r²SCAN gives orthorhombic Th5AsS4 (space group Immm) an E_form of -1.95 eV/atom. r²SCAN predicts that Gd3Ni7B2 (space group P63/mmc) has an E_form of -0.44 eV/atom. r²SCAN gives La3CoCu (space group P-1) an E_form of -0.04 eV/atom. HSE06 predicts that CuCr2O4 (space group I41/amd) has an E_form of -1.89 eV/atom. Experimentally, CuCr2O4 (I41/amd) has a formation enthalpy of -1293.3 kJ/mol, or -1.9149 eV/atom (tetragonal, 298 K). r²SCAN gives orthorhombic BaNi2Sb4 (space group Fddd) an E_form of -0.37 eV/atom. HSE06 gives Rb2AgVCl6 (space group I4/m) an E_form of -1.67 eV/atom. r2SCANh predicts that Ca2Fe7O11 (space group C2/m) has an E_form of -2.04 eV/atom. r2SCAN+rVV10 predicts that MgInAlTe4 (space group I-4) has an E_form of -0.65 eV/atom. r²SCAN gives hexagonal Sc2NS (space group P63/mmc) an E_form of -2.11 eV/atom. r²SCAN predicts that ZnZrN2 (space group R-3m) has an E_form of -1.02 eV/atom. r²SCAN predicts that hexagonal MnAlB4 (space group P6/mmm) (non-spin-polarized) has an E_form of 0.02 eV/atom. r²SCAN predicts that orthorhombic FeGaGe (space group Fddd) has an E_form of 0.03 eV/atom. r²SCAN gives cubic Mn3SnC (space group Pm-3m) an E_form of -0.09 eV/atom. r2SCAN+rVV10 predicts that monoclinic CaGeTe2 (space group Pm) has an E_form of -0.95 eV/atom. r2SCAN+rVV10 predicts that orthorhombic Sr2GaSbS5 (space group Pnma) has an E_form of -1.45 eV/atom. r2SCAN+rVV10 predicts that triclinic NaHoCl4 (space group P-1) has an E_form of -2.52 eV/atom. r²SCAN gives ScFe4Ge2 (space group P42/mnm) an E_form of -0.23 eV/atom. r²SCAN predicts that orthorhombic Y3RuGe2 (space group Pnma) has an E_form of -0.81 eV/atom. HSE06 gives tetragonal Li2CaGeO4 (space group I-42m) an E_form of -2.32 eV/atom. r2SCAN+U gives M-type hexaferrite BaFe12O19 an E_form of -1.81 eV/atom. r2SCAN+rVV10 predicts that monoclinic Cu2HgGeSe2S2 (space group C2) has an E_form of -0.33 eV/atom. r²SCAN gives B2 ZrRu (space group Pm-3m) an E_form of -0.72 eV/atom. As measured, it has a formation enthalpy of -137 kJ/mol (calorimetry). r²SCAN gives hexagonal LaCo3GeC (space group P6/mmm) (non-spin-polarized) an E_form of -0.18 eV/atom. r²SCAN predicts that CaCoN (space group P42/mmc) has an E_form of -0.71 eV/atom. r²SCAN gives monoclinic Ni2Nb8O15 (space group C2/c) an E_form of -2.30 eV/atom. r2SCAN+rVV10 gives Ba3As2P (space group P-62m) an E_form of -1.29 eV/atom. r²SCAN gives švenekite (CaH4As2O8) an E_form of -1.56 eV/atom. r²SCAN gives Sc5CS4 (space group I4/m) an E_form of -1.90 eV/atom. r2SCAN+rVV10 gives PbSnTe2 (space group P4/mmm) an E_form of -0.38 eV/atom. r²SCAN gives rock-salt ScAs (space group Fm-3m) an E_form of -1.59 eV/atom. In experiments on it, the formation enthalpy is -1.39 eV/atom (298 K, thermochemical tables). r²SCAN predicts that orthorhombic Ti4TaB6 (space group Cmmm) has an E_form of -0.92 eV/atom. r²SCAN gives trigonal PbMg2Cl6 (space group P-31m) an E_form of -1.86 eV/atom.